DFT results

ZrTi<sub>2</sub>Ni<sub>3</sub>Si<sub>3</sub> (space group P3m1) (on the lattice of ZrTi2Pt3Si3) was studied in HSE06, where its theoretical band gap equals 0.77 eV.

Within HSE06, beta-TaNO (space group P2<sub>1</sub>/c) is found to have a theoretical band gap of 3.14 eV. In the lab, TaNO (P21/c) shows a band gap of 2.5 eV.

Within PBEsol+SOC, V2Se5 (space group P21/m) is found to have a theoretical band gap of 0.00 eV.

Within HISS, SiSn (space group Pmna) is found to have a theoretical band gap of 0.00 eV.

Ti<sub>3</sub>CoIr<sub>2</sub>Al<sub>6</sub> (space group Cmmm) (at 20 GPa) was studied in vdW-DF, where its theoretical band gap equals 0.00 eV.

Within r2SCAN, cubic perovskite SrFeO<sub>3</sub> (+4.5% uniaxial strain along [001]) is found to have a theoretical band gap of 0.00 eV. As measured, SrFeO3 (Pm-3m) has a band gap of 0.0 eV (film, ellipsometry).

LaScIn<sub>2</sub>O<sub>6</sub> (space group R-3) (-1.6% uniaxial strain along [11-20]) was studied in PBEsol, where its theoretical band gap equals 2.87 eV.

Within r2SCAN, ZrTiSn (space group P4/nmm) is found to have a theoretical band gap of 0.00 eV.